| crystal | symmetry | experiment | method | result |
|---|---|---|---|---|
| Rb2YF5 | Pnma, No. 62 | - | DFT (r2SCAN) | ΔE_f -3.7 eV per atom |
| C15H12N2O4 | P-1 | - | hybrid DFT (HSE06) | calculated smallest direct gap 2.79 eV; calculated electronic band gap E_g with SOC included 2.79 eV |
| LiYbBi | P63mc, No. 186 | - | r2SCAN+rVV10 | DOS at the Fermi level 0.23 per eV per atom |
| Sc8Au2C3N3 | P-3m1, No. 164 | - | DFT (r2SCAN) | ε′(633 nm) -2.0; imaginary relative permittivity (2nk) at 633 nm 15 |
| Y2Au7Al12 | P-3, No. 147 | - | DFT (r2SCAN) | N(E_F) with SOC 0.30 per eV per atom |
| BaNiSn | C2/m, No. 12 | - | r2SCAN+rVV10 | shortest Ni–Sn distance 2.58 Å; shortest Ba–Ni distance 3.08 Å |
| Sc6Sb2Te3Se | C2/m, No. 12 | - | DFT (r2SCAN) | bulk resistivity times mean free path along the axis where the product is largest 40.1 ×10⁻¹⁶ Ω m² |
| Cu5Au6 | Immm, No. 71 | - | DFT (r2SCAN) | ΔE_f 0.0 eV per atom |
| RbCaTmBr6 | P-31c, No. 163 | - | r2SCAN+rVV10 | electron effective mass in the ab plane 4.2 m0; effective electron mass in the c direction 8.8 m0 |
| Na2Rh2NpS6 | C2/m, No. 12 | - | DFT (r2SCAN) | shortest Rh–S distance 2.40 Å; shortest Np–S distance 2.67 Å; shortest Na–S distance 2.80 Å |
| LaAlBi2 | P6/mmm | - | r2SCAN+rVV10 | 5d-projected local density of states at the Fermi level per eV per lanthanum atom 0.13; 4f-projected local density of states at the Fermi level per eV per lanthanum atom 0.054; 3p-projected local density of states at the Fermi level per eV per aluminum atom 0.22; 6s-projected local density of states at the Fermi level per eV per bismuth atom 0.018; 6p-projected local density of states at the Fermi level per eV per bismuth atom 0.27 |
| Mg13Mn | C2/m, No. 12 | - | DFT (r2SCAN) | elastic stiffness constant C44 22.7 GPa; elastic stiffness constant C55 23.9 GPa; elastic stiffness constant C66 21.9 GPa; elastic stiffness constant C15 -2.6 GPa; elastic stiffness constant C25 5.8 GPa; elastic stiffness constant C35 -1.9 GPa |
| RhGeTe4 | C2/m, No. 12 | - | r2SCAN+rVV10 | rigidity modulus 23.1 GPa; Young's modulus of elasticity 61.0 GPa; Poisson's ratio σ 0.32; crystal density 7.43 g/cm3; B 51.8 GPa; universal elastic anisotropy index 2.5 |
| Y5FeAg2 | Pbam, No. 55 | - | DFT (r2SCAN) | ΔE_f -0.1 eV per atom |
| BaRhInGe | P4/nmm | - | DFT (r2SCAN) | ε′(633 nm) -5.6; imaginary relative permittivity (2nk) at 633 nm 10 |
| Ba2(PO4)Br | P21/c, No. 14 | - | DFT (r2SCAN) | shortest P–O distance 1.53 Å; shortest Ba–O distance 2.64 Å; shortest Ba–Br distance 3.42 Å |
| NiRh3Ga4 | Fmmm, No. 69 | - | DFT (r2SCAN) | reflectivity for light of wavelength 450 nm 45 %; reflectivity for light of wavelength 550 nm 45 %; reflectivity for light of wavelength 633 nm 49 %; reflectivity for light of wavelength 650 nm 50 % |
| CeHfF7 | P21, No. 4 | - | r2SCAN+U | Ce 5d PDOS per atom integrated over occupied states 0.9; band center ε_5d − E_VBM of occupied Ce states -6.38 eV; Ce 4f PDOS per atom integrated over occupied states 1.1; band center ε_4f − E_VBM of occupied Ce states -0.27 eV; Hf 5d PDOS per atom integrated over occupied states 1.4; band center ε_5d − E_VBM of occupied Hf states -6.87 eV |
| Y2GeS5 | P21/c | - | DFT (r2SCAN) | compression modulus 66 GPa |
| Ni5CuAl4 | P4/mmm, No. 123 | - | DFT (r2SCAN) | mean Ni Bader volume 16.3 Å^3; mean Cu Bader volume 11.2 Å^3; mean Al Bader volume 5.6 Å^3 |
| barium carbonate (BaCO3) | R3m, No. 160 | - | DFT (r2SCAN) | average Bader charge of Ba 1.68 e; average Bader charge of C 2.33 e; average Bader charge of O -1.34 e |
| pyrochlore iron(III) fluoride | - | - | r2SCAN+U shifted to the HSE06 gap | direct absorption onset at α = 10 μm⁻¹ 5.40 eV; α_dir(589 nm) 0.00 per μm; limiting efficiency of a 0.5-micrometre-thick solar cell based on the direct absorption spectrum 0.0 % |
| CsCeS2F | P21/m, No. 11 | - | r2SCAN+rVV10 shifted to the HSE06 gap | calculated absorption onset energy minus bandgap 0.28 eV; direct absorption onset at α = 10 μm⁻¹ 2.76 eV; α_dir(589 nm) 0.00 per μm; limiting efficiency of a 0.5-micrometre-thick solar cell based on the direct absorption spectrum 8.0 % |
| Ba7In2P | C2/c, No. 15 | - | DFT (r2SCAN) | magnetization 0.024 T; DOS spin polarization at E_F -36 % |
| BaAl2O(BO3)2 | R32, No. 155 | optical gap = 6.19 eV | hybrid DFT (HSE06) | calculated E_g 6.4 eV |
| Sc8Se | P-62m | - | DFT (r2SCAN) | bulk resistivity times mean free path along the axis where the product is largest 41.9 ×10⁻¹⁶ Ω m² |
| Y2AgAl3 | Cm, No. 8 | - | DFT (r2SCAN) | elastic stiffness constant C11 148 GPa; elastic stiffness constant C12 51.4 GPa; elastic stiffness constant C13 35.7 GPa; elastic stiffness constant C22 151 GPa; elastic stiffness constant C23 53.2 GPa; elastic stiffness constant C33 150 GPa |
| LaAgSn | P-6m2, No. 187 | - | DFT (r2SCAN) | CIELAB lightness L* 75; a* coordinate in CIELAB color space -3; b* value 7; colour coordinate C* (CIELAB) 8 |
| Sr2PdBi3 | Pmm2, No. 25 | - | r2SCAN+rVV10 | CIELAB lightness L* 74; a* coordinate in CIELAB color space -2; b* value -1; colour coordinate C* (CIELAB) 2 |
| ScCo6As4 | P-6m2, No. 187 | - | DFT (r2SCAN) | 3d-projected local density of states at the Fermi level per eV per scandium atom 0.30; 3d-projected local density of states at the Fermi level per eV per cobalt atom 0.52; 4s-projected local density of states at the Fermi level per eV per arsenic atom 0.013; 4p-projected local density of states at the Fermi level per eV per arsenic atom 0.18 |
| Rb2PmUTe4 | P2/m | - | r2SCAN+rVV10 | electron effective mass m* 0.45 m0 |
| V2Mn3Ge2 | R3m | - | DFT (r2SCAN) | reflectivity for light of wavelength 450 nm 48 %; reflectivity for light of wavelength 550 nm 53 %; reflectivity for light of wavelength 633 nm 51 %; reflectivity for light of wavelength 650 nm 50 % |